Computed values

In experiments on Mg3As2 (Pn-3m), the volume is 22.70 Å³/atom (diffraction). We ran r²SCAN+rVV10 on trigonal Mg3As2 and found that its volume is 21.0 Å³/atom.